| Formula | Symmetry | experiment | Theory | Formation enthalpy [eV per atom] |
|---|---|---|---|---|
| Pr3Au3Bi4 | I-43d | - | DFT-PBE | -0.75 |
| chalcopyrite CdSiAs2 | - | formation enthalpy = -74.5 kJ/mol | r2SCAN+rVV10 | -0.19 |
| Ti8W3Rh5 | Pm-3m | - | DFT-r2SCAN | -0.57 |
| CdF2·2H2O | C2/m | - | r2SCAN+D4 | -1.53 |
| perovskite LiNiH3 | - | - | DFT-r2SCAN | -0.29 |
| Eu2NBr2 | P-3m1 | - | DFT-PBE | -1.52 |
| CaICl | P-3m1 | - | DFT-r2SCAN | -2.27 |
| La2NbReN6 | R3 | - | r2SCAN+rVV10 | -1.23 |
| HfPtGe | Pnma | - | r2SCAN+rVV10 | -0.98 |
| LiLaB2O5 | C2 | - | DFT-r2SCAN | -2.95 |
| Mg2PtO4 | Pbam | - | DFT-r2SCAN | -1.97 |
| Ce3Si5 | P-62m | - | DFT-r2SCAN | -0.71 |
| SrLa2Ti2O7 | I4/mmm | - | DFT-r2SCAN | -3.44 |
| Mn6Fe3Se10 | C222 | - | DFT-r2SCAN | -0.69 |
| LiFeO2 | P4_12_12 | LiFeO2 (alloy, Fm-3m): formation enthalpy = -750.7 kJ/mol (solution calorimetry) | r2SCAN+U | -1.92 |
| Sr2NBr | R-3m | - | r2SCAN+rVV10 | -1.56 |
| Ba2HgWO6 | Fm-3m | - | DFT-r2SCAN | -2.39 |
| Fe2OF4 | I222 | - | r2SCAN+U | -2.30 |
| CsTl2CrTe3 | Pm | - | DFT-r2SCAN | -0.56 |
| HgZr2O4F2 | C2/m | - | r2SCANh | -3.10 |
| CsK2 | P6_3/mmc | - | DFT-PBE | -0.01 |
| PbRe2O8 | P-3m1 | - | r2SCANh | -1.67 |
| MgIn2Te4 | I-4 | - | r2SCAN+rVV10 | -0.61 |
| SrRe2Si2 | I4/mmm | - | DFT-r2SCAN | -0.26 |
| Er3NiGa3Si2 | P-62m | - | DFT-r2SCAN | -0.74 |
| LiHfSe2 | P6_3/mmc | - | DFT-r2SCAN | -1.48 |
| CuNiO2 | C2/c | - | DFT-r2SCAN | -0.93 |
| CsCr3O8 | P-3m1 | - | DFT-HSE06 | -1.77 |
| LiEu2Ge3 | C2/m | - | DFT-r2SCAN | -0.68 |
| Al17Mo4S32 | P-42m | - | DFT-r2SCAN | -1.14 |
| CuNi2O4 | Fd-3m | - | DFT-r2SCAN | -1.00 |
| Cs3Al2H5 | Cmmm | - | DFT-HSE06 | -0.18 |